Calculated properties

## Cd2Pb4Se4TeS [Amm2]
r2SCAN results
remark: doubtful
density of states within about 0.4 eV of the Fermi energy: 0.032 states/eV per atom

## TiWHf2O8 [Cmm2], uniaxial [001] strain of -3.6%
SCAN results
density of states within about 0.4 eV of the Fermi energy: 0.386 states/eV per atom
spin polarization around the Fermi energy: 36.81 %
max. atomic spin moment m_s: 0.323 Bohr magnetons

## Cu2CdO3 [Cm]
PBE+D2 results
density of states within about 0.4 eV of the Fermi energy: 0.786 states/eV per atom

## VMoO5 [P4/n], +1.2% biaxial strain in the (001) plane
LDA results
density of states within about 0.4 eV of the Fermi energy: 0.350 states/eV per atom
max. atomic spin moment m_s: 0.000 Bohr magnetons
measured: unstrained VMoO5 (P4/n): ordered moment = 0.41 μB (for V, 2 K, neutron powder diffraction)

## Sn6Mn6Hf [P6/mmm], collinear AFM, moments changing sign from one (10-11) plane to the next
MS2 results
density of states within about 0.4 eV of the Fermi energy: 0.746 states/eV per atom
max. atomic spin moment m_s: 3.339 Bohr magnetons
measured: Sn6Mn6Hf (P6/mmm): ordered moment = 2.18 μB (for Mn, at 2 K, by neutron diffraction)

## GeC (germanium carbide) [Pm]
optB88-vdW results
density of states within about 0.4 eV of the Fermi energy: 0.213 states/eV per atom

## MoW2TaS8 [P3m1], uniaxial [1-100] strain of +3%
r2SCAN+D3(BJ) results
density of states within about 0.4 eV of the Fermi energy: 0.166 states/eV per atom
strain-induced change in total energy: 10.64 meV/atom
uniaxial normal stress (compression negative): 6.132 GPa

## Al6Ni2WTi3 [P2/m]
PBEsol results
density of states within about 0.4 eV of the Fermi energy: 0.595 states/eV per atom

## thiospinel iron chromium sulfide
PBE results
remark: doubtful: the average over energy may be far from the value at the Fermi level itself, and can even change the other way
density of states within about 0.4 eV of the Fermi energy: 0.471 states/eV per atom
spin polarization around the Fermi energy: 90.93 %

## PbSnCl6 [Pmma]
LDA results
remark: doubtful
density of states within about 0.4 eV of the Fermi energy: 0.552 states/eV per atom

## Ge3ZrPtS7 [I4mm]
PBEsol results
remark: doubtful: the average over energy may be far from the value at the Fermi level itself, and can even change the other way
density of states within about 0.4 eV of the Fermi energy: 0.275 states/eV per atom

## Pb3HfNb2O9 [Cmmm], +0.5% biaxial strain in the (001) plane
PBEsol results
density of states within about 0.4 eV of the Fermi energy: 0.314 states/eV per atom
strain-induced change in total energy: 0.720 meV/atom
mean in-plane stress (negative in compression): 1.889 GPa

## Al5Mo [R-3c]
LDA results
density of states within about 0.4 eV of the Fermi energy: 0.258 states/eV per atom

## Ga4Cr [Im-3m]
LDA results
density of states within about 0.4 eV of the Fermi energy: 0.146 states/eV per atom

## ZrWSe2Te2 [P3m1]
LDA results
remark: doubtful
density of states within about 0.4 eV of the Fermi energy: 0.509 states/eV per atom

## Hf6C5N [C2/m]
optB88-vdW results
density of states within about 0.4 eV of the Fermi energy: 0.143 states/eV per atom